Calculated properties

Compound & Space group & Case & Functional & V/N [A^3/atom] & measured \\
\hline
Zr$_{4}$Co & Ibam, no. 72 & - & MACE-MPA-0 (machine-learned potential) & 21 & - \\
KScIn2Br6 & R3 & at 6 GPa & PBEsol & 26 & - \\
PdPt2Al & P4/mmm & - & EAM (force field) & 15 & - \\
Ce$_{2}$GeCl$_{2}$ & P-3m1, no. 164 & at p = 8 GPa & r2SCAN+D3(BJ) & 24 & - \\
PbCa$_{3}$S$_{4}$ & Cmmm, no. 65 & - & PET-OMat-S (machine-learned potential) & 24 & - \\
C15 HfCo$_{2}$ & - & - & LDA & 13 & volume 13.68 Å³/atom (diffraction) \\
BS (boron monosulfide) & P6$_{3}$mc, no. 186 & - & LDA & 11 & - \\
HfPdNiGa & F-43m, no. 216 & - & r²SCAN & 15 & - \\
Cd$_{3}$PtGa$_{3}$Ge$_{2}$ & P-62m, no. 189 & - & r²SCAN & 19 & - \\
Zr$_{4}$N$_{3}$ & C2/m, no. 12 & - & HISS & 14 & - \\
ScTlSe$_{2}$ & R-3m, no. 166 & - & PET-OMat-S (machine-learned potential) & 27 & - \\
In$_{2}$PAs & Pm, no. 6 & (100) biaxial strain, ε = +1.5% & PBEsol & 27 & - \\